Calculations on BePb26S27 [I4/mmm] with HSE06 yield a calculated band-gap energy of 0.91 eV. With r2SCANh, we obtain for Ge6Si6PS26 [P1] a calculated band-gap energy of 1.78 eV. With HSE06, we obtain for AlSbTeO6 [P312] a calculated band-gap energy of 2.89 eV. With HSE06, we obtain for Be4ZrN4 [C2/c] a calculated band-gap energy of 3.60 eV. With HSE06, we obtain for Ta4Sn3O16 [I-43m] a calculated band-gap energy of 5.01 eV. Calculations on W16Zr7PdO64 [R3] with HSE06 yield a calculated band-gap energy of 3.44 eV. Calculations on InCaPTe [P63mc] with HSE06 yield a calculated band-gap energy of 0.59 eV. With DD-r2SCANH with spin-orbit coupling, we obtain for Zn3BeTe4 [P3m1] a calculated band-gap energy of 2.53 eV. Calculations on NbLi2KS4 [I-42m] with HSEsol yield a calculated band-gap energy of 3.04 eV. Calculations on Nb16CsSi4Te8Se8 [P4/m] with r2SCAN+rVV10 yield a calculated band-gap energy of 0.00 eV. With HSE06 with spin-orbit coupling, we obtain for MgGeO3 [R3c] a calculated band-gap energy of 4.64 eV. In experiments on MgGeO3 (Pbca), the optical gap is 5.68 eV (polycrystal, 295 K, diffuse reflectance). With HSE06, we obtain for Ba2SrMgTa2O9 [P63/mmc] a calculated band-gap energy of 5.01 eV.